Calculated properties

CsTiS2 in R3m by HSE06 hybrid DFT (remark: doubtful) -> calculated energy band gap 1.7 eV
Co2AgCu in I-4m2 by SevenNet-l3i5 (machine-learned potential) -> formation enthalpy 0.1 eV per atom
Ca3Y in P4/mmm by HSE06 hybrid DFT -> calculated energy band gap 0.0 eV
Bi4Ag2Au in C2/m, monoclinic, on the lattice of AuAg2Sn4 by DFT (PBEsol) -> average nearest-neighbour interatomic distance 2.833 angstrom, average distance from the Bi site to its first coordination shell 2.977 angstrom
NiIrMnV in Pmmm, orthorhombic, on the lattice of VMnIrRh by r²SCAN+rVV10 (remark: doubtful) -> magnetic moment 0.6 Bohr magnetons per atom
GaAl3Ni4Mn4Nb4 in P-43m, cubic by PBEsol+SOC -> calculated energy band gap 0.0 eV
YNiAu4 in F-43m, on the lattice of YPdAu4 by r2SCAN meta-GGA -> average nearest-neighbour interatomic distance 2.874 angstrom, average Ni-site bond length (16 nearest neighbors) 3.230 angstrom
scheelite-type BaWO4 in I41/a, started as I41/a by DFT (PBEsol) -> Voigt–Reuss–Hill shear modulus 25.17 GPa, Hill-averaged Young's modulus 66.64 GPa, elastic modulus C11 98.03 GPa, elastic modulus C12 59.42 GPa, elastic modulus C13 43.84 GPa
PbClI in Pnma, orthorhombic by HSE06@PBE -> calculated E_g^dir 3.564 eV
HgZnSSe in P3m1, trigonal by DFT (PBEsol) -> calculated energy band gap 0.2 eV
AlZn7Ba2 in P-4m2, tetragonal by BLYP -> density of states N(E) averaged over approximately E_F ± 0.2 eV 0.645 states/eV per atom
Hg2Au4Ca in I4/mmm, tetragonal by PET-OMAD-S (machine-learned potential) -> formation enthalpy -0.3 eV per atom
In2AuCuPd6 in P-1, triclinic, +1.6% biaxial strain in the (001) plane by r2SCAN meta-GGA -> length of lattice vector a 4.800 angstrom, b 7.759 angstrom, unit-cell edge length c 9.355 angstrom, mass per unit volume 11.68 g cm⁻³, average nearest-neighbour interatomic distance 2.705 angstrom, distance from copper to the closest atom in its first coordination shell 2.656 angstrom
Sr3NiN2O in P4/mmm, -0.75% biaxial strain in the (001) plane by EV93 -> magnetic moment 0.0 Bohr magnetons per atom
MgCu2-type lanthanum dialuminide by r²SCAN+rVV10 -> cell volume per atom 22 Å3/atom
Hf4Si2GeZn in P-6m2, hexagonal by mBEEF -> density of states N(E) averaged over approximately E_F ± 0.2 eV 0.513 states/eV per atom
IrRbS2 in P63/mmc, hexagonal by PET-OMat-S (machine-learned potential) -> lowest zone-center optical phonon frequency (negative if imaginary) 35.32 cm-1
NiLaCd2 in Cmcm, orthorhombic, +0.75% uniaxial strain along [010] by r2SCAN meta-GGA -> length of lattice vector a 4.293 angstrom, b 9.879 angstrom, unit-cell edge length c 8.184 angstrom, mass per unit volume 8.084 g cm⁻³, average nearest-neighbour interatomic distance 2.725 angstrom, distance from cadmium to the closest atom in its first coordination shell 2.770 angstrom; vs experiment: NiLaCd2 (Cmcm): a = 4.272, b = 9.948, c = 8.165 Å (X-ray powder and single-crystal diffraction, on the paper's own axes)
Ti4O4TeS3 in I4mm, tetragonal by rev-vdW-DF2 -> cell volume per atom 15 Å3/atom
NaHg2GaSe3S in Cm, on the lattice of AgHg2GaSe3S by GW (G0W0@HSE06) -> calculated energy band gap 1.6 eV
praseodymium(III) bromide in Cmcm, orthorhombic by HSE06+D3(BJ) -> calculated energy band gap 3.3 eV
HgPb2Se2Cl2 in C2/m, monoclinic by DFT (PBEsol) -> electron effective mass m* 0.44 m0
Mg3Se2Te in P3m1, trigonal by OFR2 -> directional harmonic mean hole mass ⟨1/m_h*⟩⁻¹ 0.517 m0
ReMnNd2Si2 in P-4m2, tetragonal, on the lattice of Nd2MnReGe2 by DFT (PBEsol) -> magnetic moment 1.6 Bohr magnetons per atom
scandium arsenide in P63/mmc, hexagonal, on the lattice of ScSb by HSE06 hybrid DFT -> density of states N(E) averaged over approximately E_F ± 0.2 eV 0.060 states/eV per atom
Fe4YBaP4 in P4/mmm, tetragonal, at 3 GPa by r2SCAN meta-GGA -> length of lattice vector a 3.783 angstrom, unit-cell edge length c 10.78 angstrom, mass per unit volume 6.176 g cm⁻³, average nearest-neighbour interatomic distance 2.362 angstrom, average Fe-site bond length (4 nearest neighbors) 2.175 angstrom
K2TeO2F4 in I4/m, tetragonal by DFT (PBEsol) -> Voigt–Reuss–Hill shear modulus 8.45 GPa, Hill-averaged Young's modulus 22.20 GPa, elastic modulus C44 7.82 GPa, transverse wave speed c_T in a polycrystalline solid 1.553 km s⁻¹, Θ_D (elastic) 203.2 K
cesium hexafluorohafnate in Fm-3m, cubic by DFT-LDA -> electron effective mass m* 0.47 m0
V3Hf4Ga in Pmmm by DFT (PBEsol) -> magnetic moment 0.7 Bohr magnetons per atom
Mn2Lu2O7 in Fd-3m, cubic, at 4 GPa by PBEsol+DMFT -> largest long-lived d-shell local moment in the paramagnetic state 2.979 μ_B, maximum equal-time d-shell moment 3.179 μ_B
Ir7In in Fm-3m by DFT (PBEsol) -> formation enthalpy 0.0 eV per atom
TlSe-type GaInSe2, +1.6% uniaxial strain along [110] by r2SCAN meta-GGA -> E_strain 0.700 meV atom⁻¹, σ (uniaxial, tension positive) 0.534 GPa